| Compound | Symmetry | System | Method | Remark | Result | measured |
|---|---|---|---|---|---|---|
| KRbNa2Se2 | P4mm, No. 99 | - | PET-OMat-S+D3(BJ) (machine-learned potential) | without LO-TO splitting | highest-frequency Γ mode without LO–TO splitting 209 cm^-1 | - |
| Ca2LaLu | P4mm, No. 99 | - | PET-OMat-S (machine-learned potential) | - | c44 16.06 GPa; ν (Hill average) 0.277; speed of sound (longitudinal, polycrystalline) 2.973 km s⁻¹; transverse acoustic velocity vT in polycrystalline form 1.650 km s⁻¹; elastic Debye temperature θD 163.7 K | - |
| CdZnSi2As4 | I-4, No. 82 | - | PET-MAD-S 1.6 (machine-learned potential) | - | G_VRH 38.76 GPa; Young's modulus (Voigt–Reuss–Hill average) 97.35 GPa; c11 103.1 GPa; c12 49.16 GPa; c13 49.42 GPa; c33 95.99 GPa | - |
| NbMo2CrO6 | R3, No. 146 | - | MS1 | - | density of electronic states g(E) within roughly 0.2 eV on either side of the Fermi level 0.790 states/eV per atom; spin polarisation in the vicinity of the Fermi level 7.51 %; largest local magnetic moment (spin contribution) 2.526 μB | - |
| ZrNi2Ge | P63/mmc | - | GAM | - | density of electronic states g(E) within roughly 0.2 eV on either side of the Fermi level 0.672 states/eV per atom | - |
| CaLaSi2 | Amm2 | - | PET-OMat-S (machine-learned potential) | - | enthalpy of formation -0.6 eV/atom | - |
| MgZnO2 | P3m1, No. 156 | uniaxially strained by +3% along [0001] | vdW-DF-cx | - | mean atomic volume 12 Å³/atom | - |
| CdGaAlSSe3 | P1, No. 1 | +1% (001) biaxial strain | r2SCAN+D3(BJ) | - | theoretical E_gap 2.4 eV | - |
| CaPtIn5 | P4/mmm, No. 123 | - | r²SCAN | - | phonon contribution to the basal-plane electrical resistivity at 300 K 13.46 μΩ-cm; 300 K lattice-scattering resistivity along c 17.05 μΩ-cm; EPC constant λ 0.385; electron mean free path λ (300 K) 11.60 nm | - |
| WC-type molybdenum phosphide | - | -1% (11-20) biaxial strain | HSE06 | - | softest optical mode frequency at q = 0 (negative if unstable) 430.5 cm^-1 | - |
| CuAu2AsS4 | I-42m, No. 121 | constrained to the CuAu2AsSe4 lattice | PBEsol | - | softest optical mode frequency at q = 0 (negative if unstable) -37.21 cm^-1 | - |
| In2AlP2As | I-4m2 | at 3 GPa | r²SCAN | - | softest optical mode frequency at q = 0 (negative if unstable) 55.42 cm^-1; Tr(κL)/3 at 300 K 22.41 W/(m·K); lattice thermal conductivity perpendicular to the c axis at 300 K 26.02 W/(m·K); Tr(κL)/3 at 300 K with zero isotopic mass variance 22.45 W/(m·K) | - |
| BaHfAs2O8 | C2/m, No. 12 | - | HSE06 | - | theoretical lowest direct band-gap energy E_dir 6.156 eV | - |
| Cs2AlH5 | P4/mmm, No. 123 | - | r²SCAN | - | softest optical mode frequency at q = 0 (negative if unstable) 53.67 cm^-1; relative permittivity εr (electronic contribution, averaged over directions) 3.020; zero-frequency electronic refractive index (directional average) 1.738; double refraction (ne − no) 0.113 | - |
| MgH4O2Br2 | C2/m, No. 12 | - | OFR2 | - | mean atomic volume 15 Å³/atom | - |
| platinum disulfide | P63mc, No. 186 | -0.8% (0001) biaxial strain | PBEsol on HSE06 bands with spin–orbit coupling | - | electron mobility (directional average, 300 K) 520.0 cm²/(V s); μn (∥ strain plane, avg., 300 K) 551.7 cm²/(V s); electron mobility μ⊥ (perpendicular to the strained plane, T = 300 K) 456.7 cm²/(V s); direction-averaged hole drift mobility at 300 K 25.00 cm²/(V s); mean in-plane hole mobility at 300 K (plane of strain) 27.57 cm²/(V s); out-of-plane hole mobility at 300 K (normal to the strain plane) 19.86 cm²/(V s) | - |
| L12 Ni3Sn | Pm-3m, No. 221 | - | RPA@r2SCAN | - | enthalpy of formation -0.2 eV/atom | Ni3Sn (LT, P63/mmc): formation enthalpy -99.6 kJ/mol (298 K, nominal composition Ni0.74Sn0.26, tin solution calorimetry) |
| ZnSc2Zr | P4/mmm, No. 123 | - | PET-MAD-S 1.6 (machine-learned potential) | - | mean atomic volume 21 Å³/atom | - |
| Zn6SnO8 | Fm-3m, No. 225 | - | PBEsol+U | - | directionally averaged hole effective mass (harmonic mean) 0.827 m₀; G_VRH 64.88 GPa; Young's modulus (Voigt–Reuss–Hill average) 170.5 GPa; c11 215.3 GPa; c12 121.0 GPa | - |
| K3TeH | Pm-3m, No. 221 | - | HSE06 | - | unit cell dimension a 5.361 Å; ρ 2.650 g/cm3; nearest-neighbor distance averaged over all atoms 2.902 Å | a = 5.359 Å (powder X-ray diffraction) |
| SrCd2Al3 | P6/mmm | - | BEEF-vdW | - | mean atomic volume 23 Å³/atom | - |
| Mg5S2Se2Te | R3m, No. 160 | - | PBEsol | - | softest optical mode frequency at q = 0 (negative if unstable) 29.12 cm^-1; relative permittivity εr (electronic contribution, averaged over directions) 4.793; zero-frequency electronic refractive index (directional average) 2.189 | - |
| Mg3Sc4Ru | P4/mmm, No. 123 | - | BEEF-vdW | - | density of electronic states g(E) within roughly 0.2 eV on either side of the Fermi level 0.838 states/eV per atom | - |
| hexagonal close-packed nickel | - | shear strain of +4.5% between the [1-100] and [11-20] directions | PBEsol | - | density of electronic states g(E) within roughly 0.2 eV on either side of the Fermi level 1.981 states/eV per atom; avg. Fermi velocity vF 1.990 10⁵ m/s; spin polarisation in the vicinity of the Fermi level -82.79 %; largest local magnetic moment (spin contribution) 0.673 μB; E(ε) − E(0) 7.041 meV per atom; shear component of the stress tensor 4.678 GPa | unstrained Ni (Fm-3m): ordered moment 0.62 μB (for Ni, neutron scattering) |
| NbVN | P4/nmm, No. 129 | - | PBEsol | - | softest optical mode frequency at q = 0 (negative if unstable) 145.0 cm^-1; phonon contribution to the basal-plane electrical resistivity at 300 K 14.55 μΩ-cm; 300 K lattice-scattering resistivity along c 33.16 μΩ-cm; EPC constant λ 0.517; electron mean free path λ (300 K) 5.803 nm | - |
| In4As2NP | Cm | at 1 GPa | PET-MAD-S 1.6 (machine-learned potential) | without LO-TO splitting | highest-frequency Γ mode without LO–TO splitting 460 cm^-1 | - |
| TaWMo2P4 | Fmm2, No. 42 | - | r²SCAN | - | density of electronic states g(E) within roughly 0.2 eV on either side of the Fermi level 0.390 states/eV per atom | - |
| ZnHg4SSeTe3 | Cm | - | optPBE-vdW | without LO-TO splitting | highest-frequency Γ mode without LO–TO splitting 216 cm^-1 | - |
| InAlPAs | P-4m2, No. 115 | - | LDA | - | mean atomic volume 24 Å³/atom | - |
| BaSrTaNbO7 | P1, No. 1 | - | PBEsol | doubtful: it relaxed to a cell whose proportions differ from the given one's by over 8% | directionally averaged hole effective mass (harmonic mean) 1.814 m₀; G_VRH 19.73 GPa; Young's modulus (Voigt–Reuss–Hill average) 54.66 GPa; highest Γ-point phonon frequency of the simulation cell 855.3 cm^-1; mixing enthalpy with respect to Cm Sr2TaNbO7 and Cm Ba2TaNbO7 7.405 meV per atom; ν (Hill average) 0.385 | - |
| Cs3H2F | Immm | +1.5% biaxial strain in the (001) plane | PBEsol+D3(BJ) | - | E(ε) − E(0) 1.241 meV per atom; average of the two in-plane principal stresses (tension taken as positive) 0.480 GPa | - |
| Pt2CoIn | P4/mmm, No. 123 | constrained to the Pt2AuIn lattice | HSE06 | - | softest optical mode frequency at q = 0 (negative if unstable) 80.49 cm^-1 | - |